Benchmark for MgC2O4·2H2O (Fddd)

Volume: lab: 10.14 Å³/atom (290 K, diffraction) | calculated: r²SCAN+rVV10 9.7 Å³/atom; r²SCAN+D3 9.81 Å³/atom